{"formula": "Sn2GeSi", "sg": "Cm", "xc": "RPA@r2SCAN", "remark": "doubtful: it includes the strain energy of another functional's geometry", "formation energy [eV per atom]": 0.28}
{"formula": "TaGe", "sg": "I41/amd", "xc": "optB86b-vdW", "near-Fermi-level density of states (DOS, window half-width ≈ 0.2 eV) [states/eV per atom]": 0.800, "average Fermi velocity [10⁵ m/s]": 4.348}
{"formula": "Sn2Cd2P3Sb", "sg": "C2, monoclinic", "xc": "DFT-r2SCAN", "crystallographic density D_x [g/cm³]": 5.086, "mean nearest-neighbour (NN) spacing [Å]": 2.577, "unit cell dimension a [Å]": 13.33, "lattice parameter b [Å]": 6.060, "c-axis length [Å]": 6.122, "angle β between the conventional lattice vectors a and c [°]": 116.6}
{"formula": "Cs3NaSe", "sg": "Pm-3m", "xc": "SOGGA", "formation energy [eV per atom]": -0.53}
{"formula": "HfRhIrSn", "sg": "F-43m", "xc": "DFT-HSE06", "computed E_g [eV]": 0.00}
{"formula": "Co2LiGe", "sg": "I4/mmm, tetragonal", "xc": "DFT (LDA)", "computed E_g [eV]": 0.00}
{"formula": "LaAg2Au2In", "sg": "Imm2", "xc": "DFT-HSE06", "volume [Å³ per atom]": 21.3}
{"formula": "ordered Cd0.5Zn0.5O", "sg": "P63/mmc, hexagonal", "xc": "DFT-HSE06", "formation energy [eV per atom]": -1.03}
{"formula": "ordered Sn1.5Si1.5Pb", "sg": "Amm2, orthorhombic", "case": "at p = 2 GPa", "xc": "DFT-HSE06", "lowest zone-centre optic mode frequency (negative when imaginary) [cm⁻¹]": 17.69}
{"formula": "HfZr4S10", "sg": "C2/m", "xc": "WC", "computed E_g^dir [eV]": 0.889}
{"formula": "ordered Sn0.5Ge0.5O2", "sg": "I41md, tetragonal", "xc": "DFT-PBEsol", "highest phonon frequency at q = 0 for the cell used in the calculation [cm⁻¹]": 797.0, "energy of mixing ΔE_mix (reference states: GeO2 and SnO2, both in space group P42/mnm) [meV per atom]": 44.04}
{"formula": "Al4GaPN4", "sg": "P1, triclinic", "xc": "LMBJ", "average electron effective mass [m_e]": 0.42}
{"formula": "β-cristobalite SiO2", "sg": "I-42d, tetragonal", "xc": "BKS (force field)", "volume [Å³ per atom]": 16.9, "measured": "SiO2 (P3221): volume 12.56 Å³/atom (diffraction)"}
{"formula": "CrB4", "sg": "Immm, orthorhombic", "case": "biaxial ε_∥ = +0.8%, (001) plane", "xc": "r2SCAN+rVV10", "near-Fermi-level density of states (DOS, window half-width ≈ 0.2 eV) [states/eV per atom]": 0.109, "strain energy [meV per atom]": 1.920, "average in-plane normal stress (+ tensile, − compressive) [GPa]": 5.150}
{"formula": "Cu3Ag", "sg": "P-6m2", "xc": "HISS", "volume [Å³ per atom]": 13.7}
{"formula": "Ag2HgGeS2Te2", "sg": "C2", "case": "-3% uniaxial strain along [010]", "xc": "DFT-PBEsol", "lowest zone-centre optic mode frequency (negative when imaginary) [cm⁻¹]": 23.94}
{"formula": "ZnRuY2", "sg": "P4/mmm, tetragonal", "xc": "DFT-r2SCAN", "crystallographic density D_x [g/cm³]": 6.738, "mean nearest-neighbour (NN) spacing [Å]": 2.985, "unit cell dimension a [Å]": 3.468, "c-axis length [Å]": 7.053, "mean distance between the zinc site and the 14 closest atoms [Å]": 3.264}
{"formula": "wurtzite BAs", "sg": "P63mc, hexagonal", "case": "biaxial ε_∥ = +0.5%, (10-10) plane", "xc": "DFT-PBEsol", "strain energy [meV per atom]": 0.748, "average in-plane normal stress (+ tensile, − compressive) [GPa]": 1.813}
{"formula": "Li2RbF3", "sg": "I4/mmm, tetragonal", "xc": "DFT-PBEsol", "volume [Å³ per atom]": 12.2}
{"formula": "ZrScSi2P2", "sg": "P4mm, tetragonal", "case": "same cell size and shape as ScZrSi2As2", "xc": "PET-MAD-S 1.6 (machine-learned potential)", "lowest zone-centre optic mode frequency (negative when imaginary) [cm⁻¹]": 103.8}
{"formula": "SnZnCu2S3Se", "sg": "P1, triclinic", "case": "under uniaxial strain of +2% in the [010] direction, other dimensions fixed", "xc": "DFT-HSE06", "computed E_g [eV]": 1.14}
{"formula": "TlLa2MgN", "sg": "P4/mmm, tetragonal", "xc": "SevenNet-l3i5 (machine-learned potential)", "elastic tensor component C44 [GPa]": 37.25, "Voigt-Reuss-Hill Poisson ratio ν_VRH": 0.318, "polycrystalline longitudinal sound velocity [km/s]": 3.870, "v_t (polycrystal) [km/s]": 1.998, "Debye temperature from elastic constants [K]": 231.1}
{"formula": "CaNiSn", "sg": "P4/nmm", "case": "on the lattice of CaNiGe", "xc": "PET-OMat-S (machine-learned potential)", "lowest zone-centre optic mode frequency (negative when imaginary) [cm⁻¹]": 54.24}
{"formula": "BeCdGeS3O", "sg": "P1", "xc": "DFT-HSE06", "computed E_g [eV]": 2.99}
{"formula": "ZrTi3O2S2", "sg": "P3m1", "xc": "DFT-r2SCAN", "computed E_g [eV]": 0.00}
{"formula": "ZnBa2O2ClBr", "sg": "I4mm, tetragonal", "xc": "DFT-PBEsol", "harmonic average of the effective mass of holes over crystal directions [m_e]": 0.744, "Voigt–Reuss–Hill shear modulus [GPa]": 24.39, "Young's modulus (Voigt–Reuss–Hill average) [GPa]": 62.17, "elastic tensor component C11 [GPa]": 97.62, "elastic tensor component C12 [GPa]": 70.59}
{"formula": "BiAlZnTe", "sg": "R3m, rhombohedral", "xc": "rSCAN", "computed E_g^dir [eV]": 0.651}
{"formula": "YBa", "sg": "P-3m1, trigonal", "xc": "DFT-PBEsol", "ρ_ab (phonon-limited, 300 K) [μΩ-cm]": 102.3, "c-axis electron-phonon resistivity at room temperature [μΩ-cm]": 101.2, "electron-phonon coupling constant λ": 0.645, "300 K electron mean free path [nm]": 2.631}
{"formula": "PdRuSi2", "sg": "Fm-3m, cubic", "case": "same cell size and shape as RuPdGa2", "xc": "HISS", "near-Fermi-level density of states (DOS, window half-width ≈ 0.2 eV) [states/eV per atom]": 0.667, "average Fermi velocity [10⁵ m/s]": 5.052}
{"formula": "Ni3Cu", "sg": "Fmmm, orthorhombic", "xc": "DFT-PBEsol", "volume [Å³ per atom]": 10.6}
{"formula": "Co2LaAs2", "sg": "Fmmm, orthorhombic", "xc": "DFT-PBEsol", "magnetization M [μB/atom]": 0.33, "measured": "Co2LaAs2 (I4/mmm): saturation moment per atom 0.2 μB (single crystal, 2 K, magnetization against field)"}
{"formula": "Mg2Y", "sg": "I4/mmm", "xc": "SCAN+rVV10", "near-Fermi-level density of states (DOS, window half-width ≈ 0.2 eV) [states/eV per atom]": 0.813, "average Fermi velocity [10⁵ m/s]": 4.685}